Computed values

HSE06 gives orthorhombic I3 In1 Na2 (space group Immm, No. 71) a calculated band gap of 2.93 eV. evGW@r2SCAN predicts that Sr2IrH5 (space group I4mm) (+2.4% uniaxial strain along [001]) has a calculated band gap of 1.93 eV. HSE06 predicts that Sn2Ge3S2Se3 (space group R3m) has a calculated band gap of 0.26 eV. HISS predicts that HgZn3SeTe3 (space group Amm2) has a calculated band gap of 1.22 eV. HSE06 predicts that orthorhombic ordered CaTe0.2Se0.8 (space group Immm, No. 71) (at a pressure of 1 GPa) has a calculated band gap of 2.56 eV. LDA predicts that W3Fe5 (space group P4/mmm) (at 3 GPa) has a calculated band gap of 0.00 eV. PBEsol gives purple plague (AuAl2) (space group Fm-3m, No. 225) (-0.5% (111) biaxial strain) a calculated band gap of 0.00 eV. In experiments on unstrained AuAl2 (Fm-3m), the band gap is 0 eV (a metal, no gap). HSE06@PBE predicts that tetragonal As1 Bi1 O4 (space group I41/a, No. 88) has a calculated band gap of 4.14 eV. PBEsol predicts that rhombohedral ordered Cd0.4Zn0.6S0.6Se0.4 (space group R3m, No. 160) has a calculated band gap of 0.63 eV. PBEsol predicts that orthorhombic Mo3 Nb1 Ta2 (space group Amm2, No. 38) (at the lattice parameters of NbW2Mo3) has a calculated band gap of 0.00 eV. r2SCAN predicts that tetragonal Ga1 H1 O3 Sr2 (space group I4mm, No. 107) has a calculated band gap of 3.42 eV. HSE06 gives monoclinic C2 K1 O2 (space group C2/m, No. 12) (at the lattice parameters of RbC2O2) a calculated band gap of 4.27 eV. revTPSS predicts that rhombohedral ordered Sn0.2Ge0.8 (space group R3m, No. 160) (-0.8% [0001] uniaxial strain) has a calculated band gap of 0.00 eV. PBEsol0 gives Mg3NSb (space group Pm-3m) (at 2 GPa) a calculated band gap of 2.15 eV. In the lab, Mg3NSb (Pm-3m) shows a smallest direct gap of 1.3 eV (film, 295 K, optical absorption onset). HSE06 gives tetragonal Bi1 Br1 Ca4 Te2 (space group I4/mmm, No. 139) a calculated band gap of 1.81 eV. HSE06 gives rhombohedral Ca1 Cd1 Ni2 (space group R-3m, No. 166) (at the lattice parameters of BaNi2Cd) a calculated band gap of 0.00 eV.